DFT results

Compound  Symmetry  System  Method  Remark  Result  experimental value
C2Er2Te  C2/c, #15  -  r²SCAN+rVV10  4f moments left out  total magnetic moment per atom 0.0 μB/atom  -
Mo2O3  R-3c  (01-12) surface  r2SCAN  relaxed again to a c axis 13% longer than its try's  CO adsorption energy (r2SCAN) -1.58 eV; H2O adsorption energy (r2SCAN) -1.44 eV; r²SCAN relative adsorption energy ΔΔE_ads(CO − H2O) -0.14 eV  -
(101)-oriented Ga24Ge5O48Ti surface  P2/m, #10  -  r2SCAN  -  E_surf 0.9 J/m2  -
N4TeZn3  Pmn2_1, #31  -  r2SCAN  -  E_f 0.1 eV per atom  -
Sn2O3  P21/c  (100) surface  r2SCAN  -  E_vac − E_VBM 5.6 eV  -
(11-20)-oriented AlB2-type gadolinium disilicide surface  -  sites: 1  RPA, on RPBE's structures  -  H adsorption energy (RPA) -0.01 eV  -
CaPtSi3  I4mm, #107  -  r2SCAN  -  E_f -0.7 eV per atom  -
Ba3MoO6  P2_1/c, #14  spin-paired calculation  r2SCAN  -  V/N 16 A^3/atom  -
gadolinium scandate  Pnma, #62  -  r2SCAN  -  elongation of the equilibrium morphology 1.07; flatness of the equilibrium crystal shape 1.03; surface energy weighted by Wulff facet area fractions 1.373 J/m2; energy of formation for a particle 5 nanometres in size -3.659 eV per atom; Wadell sphericity of the Wulff polyhedron 0.91  -
AgKS4Y2  Cmcm, #63  -  r²SCAN+rVV10  -  crystal density 3.99 g cm⁻³; formation energy ΔEcp relative to the most competing phases 26 meV/atom; cohesive energy 4.99 eV per atom  -
Mg4O5V  R-3m, #166  -  r²SCAN+rVV10  -  incompressibility 174 GPa  -
Ru3Si  P4/mmm, #123  Fe at infinite dilution  PBEsol  -  Fe solution energy E_sol 0.28 eV; E_sol(Fe) at the solubility limit 0.41 eV; relaxation volume of the Fe solute -1.0 Å^3  -
hexagonal Rb3Bi  P63/mmc  -  optB86b-vdW  -  theoretical Eg 0.0 eV  -
wurtzstannite copper cadmium germanium sulfide  -  -  HSE06  -  theoretical Eg 1.7 eV  band gap = 2.05 eV (orthorhombic wurtzite-like, quoted from earlier experiment)
CuSn3Ti5  P6_3/mcm, #193  -  PBEsol  -  incompressibility 126 GPa  -
(001)-oriented Ba7Bi2O2Pb surface  I4/mmm, #139  -  r2SCAN  -  E_surf 0.3 J/m2  -